Calculated properties

We ran HSE06 hybrid DFT on GeO2 (germanium dioxide) (space group P6_3/mmc, No. 194) and found that its theoretical band gap Eg is 4.9 eV. Experiment gives GeO2 (rutile, P42/mnm) an optical gap of 5.35 eV (direct-allowed transition).

We ran HSE06@PBE on the (11-20) surface of ordered Cs3OI0.5Cl0.5 (space group P-6m2, No. 187) (8.1 Å film) and found that its theoretical band gap Eg is 2.8 eV.

When a sheet of SnSSe (space group P21/m) (1 layer) is calculated with HSE06+D3(BJ), the theoretical band gap Eg is 1.7 eV. In the lab, SnSSe (alloy, P-3m1) shows a band gap of 1.59 eV (nanostructure, diffuse reflectance).

When the (11-20) surface of BiIn2Sb (space group R3m, No. 160) (9.5 Å film) is calculated with HSE06 hybrid DFT, the theoretical band gap Eg is 0.8 eV.